compound & symmetry & case & functional & remark & result & experimental value \\
\hline
(110) B2 RuHf surface & Pm$\bar{3}$m & slab thickness = 13.6 Å & vdW-DF-cx & - & E$_{surf}$ 2.80 J/m^2 & - \\
HfSSe & Cm & freestanding sheet, 1 layer thick & PBE+D3(BJ) & - & harmonic average of the effective mass of holes over crystal directions 0.207 m₀ & - \\
3C-SiC & F$\bar{4}$3m & - & DFT-LDA & - & cell volume per atom 10.2 Å³ per atom & volume = 10.35 Å³/atom (diffraction) \\
TaS$_{2}$ (tantalum sulfide) & R$\bar{3}$m & Cl incorporated on the S sublattice (site 2 of 2), substitution level 1/16 & DFT-LDA & doubtful: it includes the strain energy of another functional's geometry & ΔE$_{sub}$ -0.22 eV & - \\
Ni$_{2}$Cu$_{3}$Ag intermetallic & Amm2 & - & DFT (PBEsol) & - & formation energy 0.10 eV atom⁻¹ & - \\
TaMoS$_{4}$ (tantalum molybdenum sulfide) & - & P incorporated on the S sublattice (next to 1 Mo and 2 Ta) in a sheet, 4.17% P-doped & DFT (PBE) & - & thickness excluding van der Waals radii 3.175 Å; mean dopant–neighbour distance over the 3 closest atoms 2.448 Å; areal strain based on area per atom -0.002 % & - \\
In4AlP2As3 & C2 & (100) surface, 9.4 Å film & DFT (PBE) & - & electron affinity 3.31 eV & - \\
GaAl$_{2}$In$_{3}$P$_{3}$As$_{3}$ & P31m & - & DFT (PBE) & - & harmonic average of the effective mass of holes over crystal directions 0.125 m₀; Hill shear modulus 33.34 GPa; polycrystalline Young's modulus (Hill) 84.59 GPa; highest zone-center phonon frequency of the computed cell 357.9 cm⁻¹; mixing energy relative to InGaPAs and InAlPAs in the P3m1 structure 1.073 meV per atom; polycrystalline Poisson's ratio ν (Hill average) 0.269 & - \\